First-principles data

## MoO3, sheet
GGA-PBE results
CBM depth below vacuum: 6.53 eV

## ZrRuSi in P$\bar{6}$2m, +6.75% [1$\bar{1}$00]/[11$\bar{2}$0] shear strain
PET-OMAD-S (machine-learned potential) results
E$_{strain}$: 22.57 meV atom⁻¹
shearing stress: 6.919 GPa

## PtSi in P6$_3$/mmc
revTPSS results
formation enthalpy: -0.56 eV/atom
expt.: PtSi (Pnma): formation enthalpy = -120 kJ/mol (298.15 K)

## T2-Mo$_5$B$_2$Si, at 5 gigapascals
PET-OMat-S (machine-learned potential) results
volume: 12.5 A^3/atom
expt.: Mo5B2Si (I4/mcm) at ambient pressure: volume = 12.46 Å³/atom (diffraction)

## CuInO$_2$ in P4mm
GGA-PBE results
cell length a: 4.001 Å
cell length c: 3.294 Å
density: 6.626 g/cm³
mean distance to the closest neighbouring atom: 2.077 Å

## Hf$_3$ZrN$_2$ in Amm2, +2.4% axial strain in the [001] direction
GGA-PBEsol results
mean density of states in a window of roughly ±0.2 eV centred on E$_F$: 0.440 states/eV per atom
E$_{strain}$: 8.332 meV atom⁻¹
applied uniaxial stress (σ > 0 for tension): 7.274 GPa

## Sn$_2$Pb$_2$CGe$_3$ in R3m
PET-OMat-S (machine-learned potential) results
formation enthalpy: 0.50 eV/atom

## CoNi$_2$Ge$_6$ in I4/mmm
GGA-PBEsol results
density: 7.572 g/cm³
mean distance to the closest neighbouring atom: 2.430 Å
cell length a: 3.993 Å
cell length c: 16.83 Å
avg. 1NN shell distance (Ge site): 2.627 Å